Simulation summary

Calculations on the (0001) surface of La2Pd6B (P-3m1) (21.2 Å film) with GGA-PBEsol yield a work function of 3.96 eV.
Calculations on the (100) surface of In3Ga2Te5 (C2/m) (10.9 Å film) with HSE yield a computed E_gap of 0.00 eV.
With HSE, we obtain for Mg at the Cd position (Mg_Cd) (next to 1 Se and 3 Te) in Cd2SeTe (P3m1) (1-in-16 replacement) (remark: doubtful: it includes the strain energy of another functional's geometry) a substitution energy E_sub of -1.03 eV.
Calculations on Li2PbO3 (lithium metaplumbate) (C2/c) with HSE yield a unit cell dimension a of 5.426 Å, a lattice constant b of 9.220 Å, a cell length c of 5.472 Å, a mass per unit volume of 7.010 g cm⁻³, a mean NN distance of 2.125 Å and an angle β between the conventional lattice vectors a and c of 111.3 °. Experimentally, it has a = 5.45, b = 9.26, c = 5.48 Å (on the paper's own axes).